Computed values

| Compound | Space group | Case | Method | Mean atomic volume [Å3/atom] | experimental value |
|---|---|---|---|---|---|
| GeSi₃C₄ | P4̄m2, No. 115 | +1.5% strain applied along the [001] axis | r2SCAN meta-GGA | 10.8 | - |
| ZnHfSb | P4/nmm | - | HSE06 hybrid DFT | 21.2 | - |
| stannite-type SnHgCu₂Te₄ | - | (001) plane strained biaxially by +2.25% | r2SCAN0 | 30.5 | - |
| Pt₈Co | I4/mmm, No. 139 | pressure: 5 GPa | r2SCAN meta-GGA | 14.7 | - |
| MgZnCaBa | F4̄3m, No. 216 | - | vdW-DF-cx | 31.4 | - |
| Sn₄GeSe₅ | R3̄m, No. 166 | - | GAM | 29.4 | - |
| Cd3SSe2 | Imm2 | - | PET-MAD-S 1.6+D3(BJ) (machine-learned potential) | 27.2 | - |
| Pt₆VTa | Cmmm, No. 65 | - | DFT (PBEsol) | 14.9 | - |
| Heusler GaMnCo₂ | Fm3̄m, No. 225 | -0.8% strain applied along the [110] axis | r2SCAN meta-GGA | 11.4 | - |
| tin(II) sulfide | I4₁md, No. 109 | - | MS1 | 25.6 | SnS (Pnma): volume = 24.31 Å³/atom (diffraction) |
| AlCoNbLi | F4̄3m, No. 216 | - | r2SCAN meta-GGA | 13.0 | - |
| β-magnesium dichloride | - | - | PET-OMat-S+D3(BJ) (machine-learned potential) | 22.0 | volume = 22.68 Å³/atom (diffraction) |
| Al₂CuCo | Pmc2₁, No. 26 | - | PET-OMat-S (machine-learned potential) | 12.7 | - |
| In4NSbAs2 | Pm | - | r2SCAN meta-GGA | 26.1 | - |
| In₄AuNiCa₂ | Amm2, No. 38 | - | DFT (PBEsol) | 22.0 | - |
| InGaAlP3 | P3m1 | - | r2SCAN meta-GGA | 22.1 | - |
| Ag₂PtY₃ | P4/mmm, No. 123 | - | MACE-MPA-0 (machine-learned potential) | 23.3 | - |
| GaInAsSb | P4mm, No. 99 | (001) plane strained biaxially by -0.75% | SevenNet-0 (machine-learned potential) | 26.9 | - |
| 2-manganese tetraphosphide | - | (010) plane strained biaxially by -2% | r2SCAN meta-GGA | 14.0 | unstrained MnP4 (P-1): volume = 14.61 Å³/atom (diffraction) |
| CsHBrI | Pm, No. 6 | - | DFT (PBEsol) | 40.9 | - |
| RhNb | P4/mmm, No. 123 | - | SCAN | 15.5 | volume = 15.38 Å³/atom (diffraction) |
| Ag₂LaSrAs₂ | P3̄m1, No. 164 | - | DFT (PBEsol) | 23.6 | - |
| AgScSrSe₃ | Cmcm, No. 63 | - | r2SCAN meta-GGA | 24.1 | - |
| TlLiRb₂I₄ | P2/m, No. 10 | - | r2SCAN meta-GGA | 43.2 | - |